Calculated properties

## MgScNO in P4/mmm
DFT-HSE06 results
calculated largest eigenvalue gap in the neighborhood of the Fermi level: 2.004 eV
calculated energy separation between the highest filled and lowest empty states: 2.004 eV

## AgCd2TlS4 in I-42m, Te substituting for S, 1 in 16
DFT (LDA) results
calculated largest eigenvalue gap in the neighborhood of the Fermi level: 0.258 eV
calculated energy separation between the highest filled and lowest empty states: 0.055 eV

## Al2PSb in Pmc21, Pb substituting for Al (site 2 of 2), 1 in 16
mBJ results
calculated largest eigenvalue gap in the neighborhood of the Fermi level: 0.614 eV
calculated energy separation between the highest filled and lowest empty states: 0.000 eV

## As2 O3 in C2, monoclinic
DFT (LDA) results
calculated largest eigenvalue gap in the neighborhood of the Fermi level: 3.247 eV
calculated energy separation between the highest filled and lowest empty states: 3.247 eV
experiment: As2 O3 (phase not stated): band gap 4.0 eV (approximate value)

## wolframite-type MgWO4 in P2/c, monoclinic, Ge substitutional on W, site fraction 1/8
mBEEF results
remark: doubtful
calculated largest eigenvalue gap in the neighborhood of the Fermi level: 2.365 eV
experiment: undoped MgWO4 (wolframite, P2/c): band gap 4.06 eV (direct, optical absorption)

## Ba1 O3 Ti1 in Amm2, orthorhombic, In substitutional on Ti, site fraction 1/8
LAK results
calculated largest eigenvalue gap in the neighborhood of the Fermi level: 3.071 eV
calculated energy separation between the highest filled and lowest empty states: 0.000 eV
experiment: undoped Ba1 O3 Ti1 (P4mm): band gap 3.05 eV (approximate value)

## As5 In8 P3 in P3m1, trigonal
DFT-HSE06 results
calculated largest eigenvalue gap in the neighborhood of the Fermi level: 0.670 eV
calculated energy separation between the highest filled and lowest empty states: 0.670 eV

## c-BAs, Sb substitutional on B, site fraction 1/27
DFT-r2SCAN results
calculated largest eigenvalue gap in the neighborhood of the Fermi level: 0.910 eV
calculated energy separation between the highest filled and lowest empty states: 0.000 eV
experiment: undoped BAs (cubic (zinc blende), F-43m): band gap 1.82 eV (single crystal, 300 K, UV-visible absorption)

## BaPbO3 in Imma, neutral Pb-on-Ba antisite, 30-atom cell
DFT-PBEsol results
calculated largest eigenvalue gap in the neighborhood of the Fermi level: 0.480 eV
calculated energy separation between the highest filled and lowest empty states: 0.480 eV

## β-MgMoO4, Ge substitutional on O (site 2 of 5), site fraction 1/32
r2SCAN+rVV10 results
calculated largest eigenvalue gap in the neighborhood of the Fermi level: 1.242 eV
calculated energy separation between the highest filled and lowest empty states: 0.651 eV
experiment: MgMoO4 (C2/m): optical gap 4.97 eV (the energy at which the edge's Urbach tails converge, from 100 to 500 K, by optical absorption, on a single crystal)

## N2 O1 Zr2 in Immm, orthorhombic, vanadium substitutional on Zr, doped with 10% vanadium, biaxially strained by +3% in the ordered crystal's own (100) plane
GW (G0W0 from r2SCAN) results
remark: doubtful
calculated largest eigenvalue gap in the neighborhood of the Fermi level: 1.464 eV

## SnSSe in R3m
GW (G0W0 from r2SCAN) results
calculated largest eigenvalue gap in the neighborhood of the Fermi level: 1.426 eV
calculated energy separation between the highest filled and lowest empty states: 1.426 eV
experiment: SnSSe (alloy, P-3m1): band gap 1.59 eV (nanostructure, diffuse reflectance)

## Cd1 Mg1 S1 Te1 in I2_12_12_1, orthorhombic, As substitutional on S, site fraction 1/8
DFT-HSE06 results
calculated largest eigenvalue gap in the neighborhood of the Fermi level: 0.903 eV
calculated energy separation between the highest filled and lowest empty states: 0.767 eV
net spin magnetization integrated over the cell: 1 μ_B
maximum local spin moment: 0.328 μ_B

## C-type Y2O3, W substitutional on Y (site 2 of 2), site fraction 1/16
DFT-HSE06 results
calculated largest eigenvalue gap in the neighborhood of the Fermi level: 3.316 eV
calculated energy separation between the highest filled and lowest empty states: 1.940 eV
net spin magnetization integrated over the cell: 3 μ_B
experiment: undoped Y2O3 (Ia-3): band gap 5.6 eV (approximate value)

## Ba1 S3 in P2_12_12, orthorhombic
optPBE-vdW results
calculated largest eigenvalue gap in the neighborhood of the Fermi level: 1.030 eV
calculated energy separation between the highest filled and lowest empty states: 1.030 eV
experiment: Ba1 S3 (P-421m): optical gap 2.6 eV (give or take 0.1, at room temperature, from a Tauc plot of transmittance, on a polycrystalline film)

## Al1 As2 Ga2 Sb1 in Pm, monoclinic
PBE0 results
calculated largest eigenvalue gap in the neighborhood of the Fermi level: 1.748 eV
calculated energy separation between the highest filled and lowest empty states: 1.748 eV